DFT results

r2SCAN predicts that K4Cu4SeS3 (space group #44) (+2.4% equibiaxial strain in (010), other strain components zero) has a calculated Eg (direct) of 0.630 eV.
PBEsol+D3(BJ) gives In3Al4P7 (space group #160) (ε_[1-100] = +3.6%, uniaxial) a calculated Eg (direct) of 1.559 eV.
PBEsol predicts that BT2 (space group #59) has a calculated Eg (direct) of 3.132 eV.
AK13 predicts that CsMgTlF4 (space group #107) has a calculated Eg (direct) of 6.218 eV.
HSE06 gives CsKHgSe2 (space group #119) a calculated Eg (direct) of 0.951 eV.
Experimentally, InAs0.50Sb0.50 (alloy, zinc blende, F-43m) has a band gap of 0.11 eV (film, 5 K, magneto-infrared transmission). Hartree-Fock+SOC predicts that In2AsSb (space group #25) has a calculated Eg (direct) of 4.972 eV.
r2SCAN gives CsPbBr3 (space group I4/mcm) (-0.8% biaxial strain in the (110) plane) a calculated Eg (direct) of 2.202 eV.
HSE06 predicts that Cu4TiTe4 (space group #121) has a calculated Eg (direct) of 1.843 eV.
r2SCAN+rVV10 gives Al3N2P (space group #44) (+1.6% equibiaxial strain in (001), other strain components zero) a calculated Eg (direct) of 0.202 eV.
DD-RSH-CAM predicts that ScAlN2 (space group #160) (biaxially strained by +3% in the (0001) plane) has a calculated Eg (direct) of 4.681 eV.
WC predicts that NaRhS2 (space group #164) (ε_[11-20] = +1%, uniaxial) has a calculated Eg (direct) of 0.955 eV.
In the lab, GaAl2N3 (alloy, P63mc) shows a band gap of 4.87 eV (film, optical transmittance and reflectance). WC gives GaAl2N3 (space group #44) (ε_[001] = -0.75%, uniaxial) a calculated Eg (direct) of 3.345 eV.